Ga3Al2PSb4 (#160), -3.6% uniaxial deformation along [11-20] by r2SCAN => volume per atom 26.9 Å³ per atom
CdHgZn2S4 (#42) by PBEsol => volume per atom 22.0 Å³ per atom
Sn2SeSO10 (#5), 1.5 GPa by SevenNet-0+D3(BJ) (machine-learned potential) => volume per atom 13.6 Å³ per atom
Sb2Se2Te (#166), +1% uniaxial deformation along [0001] by r2SCAN+D3(BJ) => volume per atom 29.0 Å³ per atom; vs experiment: unstrained Sb2Se2Te (R3m): volume 28.79 Å³/atom (diffraction)
Cu2CdSiSe3Te (Cm) by PBEsol+U => volume per atom 23.3 Å³ per atom
Al2Co5Ni (#139) by BEEF-vdW => volume per atom 11.5 Å³ per atom
zirconium(IV) selenide (ZrSe2) (#129) by r2SCAN => volume per atom 21.8 Å³ per atom
beta-quartz germanium(IV) oxide by rev-vdW-DF2 => volume per atom 16.7 Å³ per atom; vs experiment: GeO2 (P42/mnm): volume 9.22 Å³/atom (diffraction)
Os4FeGa5 (#123), biaxially strained by +1.6% in the (110) plane by PBEsol => volume per atom 13.6 Å³ per atom
ZnIrBr6 (#147) by r2SCAN => volume per atom 26.6 Å³ per atom
AuAlGeSe4 (#82) by r2SCAN => volume per atom 24.9 Å³ per atom
NbSn2Se2S4 (#12), biaxially strained by +0.75% in the (001) plane by r2SCAN+D3(BJ)-ATM => volume per atom 23.9 Å³ per atom
Al6Te2Se3S (#156), biaxially strained by +1% in the (0001) plane by PET-OMAD-S+D3(BJ) (machine-learned potential) => volume per atom 24.9 Å³ per atom
CaLaIrZn (#38), -0.75% uniaxial deformation along [001] by PBEsol => volume per atom 23.6 Å³ per atom
Fe3CoPdNi (#99) by PBEsol => volume per atom 11.8 Å³ per atom
Al2SSe2 (#109) by PBEsol => volume per atom 26.8 Å³ per atom
C16H11BrO (P1) by PET-OMAD-S+D3(BJ) (machine-learned potential) => volume per atom 9.9 Å³ per atom
VMo3Au2 (P1) by PBEsol => volume per atom 15.4 Å³ per atom
W2Ru5Ni (#38) by r2SCAN => volume per atom 13.7 Å³ per atom
lead metastannate (PbSnO3) (#140) by PBEsol => volume per atom 13.4 Å³ per atom; vs experiment: PbSnO3 (Fd-3m): volume 15.39 Å³/atom (diffraction)
Co2AlSi (#225), antiferromagnetic order between adjacent (001) planes by r2SCAN => volume per atom 10.8 Å³ per atom
RbAlSbH (P63mc) by HSE06 => volume per atom 27.6 Å³ per atom
Ni3Fe (#139) by MS1 => volume per atom 10.7 Å³ per atom; vs experiment: Ni3Fe (Pm-3m): volume 11.14 Å³/atom (diffraction)
YSc2Al2N5 (#160) by r2SCAN => volume per atom 10.8 Å³ per atom